Q: What does optB88-vdW give for Pt2S3Se in No. 6 (remark: doubtful: it includes the strain energy of another functional's geometry)?
A: The formation energy from the elements is -0.5 eV atom⁻¹.

Q: What does B1WC give for SnSi3 (tin silicide) in No. 160 (ε_biax = -1.6% in the (0001) plane)?
A: The calculated VBM–CBM gap is 0.6 eV.

Q: What does r²SCAN+D3(BJ) give for SbI3Br2Cl6 in P-1?
A: The a is 7.194 Å, the unit cell dimension b is 7.336 Å, the unit-cell parameter c is 7.740 Å, the mass density is 3.621 g cm⁻³, the mean nearest-neighbor separation is 2.474 Å and the d_min(Br–first shell) is 2.507 Å.

Task: estimate the PBEsol on HSE06 bands with spin–orbit coupling result for AlSi2HS in No. 156.
Answer: μe,∥c (300 K) 15.38 cm²/(V s), orientation-averaged mobility of holes at room temperature 94.22 cm²/(V s), μh in the basal plane at room temperature 141.3 cm²/(V s) and hole mobility μh along [001] at room temperature 0.043 cm²/(V s)

Task: estimate the r²SCAN result for BeGeN2 in I-42d (-0.8% biaxial strain in the (100) plane).
Answer: calculated direct band gap 3.768 eV
In the lab, unstrained BeGeN2 (Pmc21) shows a band gap of 4.9 eV (powder, diffuse reflectance).

Q: What does HSE06 give for Zn3S2Se in No. 44?
A: The mean atomic volume is 21 A^3/atom.

Task: estimate the r²SCAN result for Be3Zn3S5Se in P3m1 (+2% biaxial strain in the (0001) plane, other dimensions held).
Answer: mean nearest-neighbor separation 2.222 Å, d_min(Zn–first shell) 2.317 Å and d_max from Zn to its first coordination shell 2.386 Å

Task: estimate the r²SCAN+D3(BJ) result for GaAlP2 in R3m (+0.75% biaxial strain in the (0001) plane).
Answer: E_strain 1.410 meV per atom and mean in-plane stress (negative in compression) 1.532 GPa

Q: What does LDA give for TaO2 (tantalum oxide) in No. 164?
A: The wavenumber of the lowest-lying optical phonon at the Brillouin zone centre (negative if imaginary) is 337.7 cm⁻¹.

Task: estimate the GGA-PBEsol result for YVS4 (yttrium vanadium sulfide) in No. 141.
Answer: mean atomic volume 23 A^3/atom

Task: estimate the SevenNet-0 (machine-learned potential) result for Mg2Hg2TeSe3 in No. 8.
Answer: K0 40 GPa

Q: What does GGA-PBEsol give for SnPbGe2Si8 in No. 1 (ε_biax = -1.2% in the (010) plane)?
A: The E_strain is 3.242 meV per atom and the mean in-plane stress (negative in compression) is -1.923 GPa.